DFT results

| crystal | symmetry | functional | atomic volume [Å³ per atom] | experiment |
|---|---|---|---|---|
| PbInN | P4/nmm | rev-vdW-DF2 | 20.5 | - |
| LuMn₂Al₅ | I4/mmm | PET-OMat-S (machine-learned potential) | 15.9 | - |
| RbKLi2Cd2Te4 | C222 | DFT-PBEsol | 30.7 | - |
| PbSe | Pm-3m | DFT-r2SCAN | 26.7 | PbSe (Fm-3m): volume = 28.67 Å³/atom (298 K, diffraction) |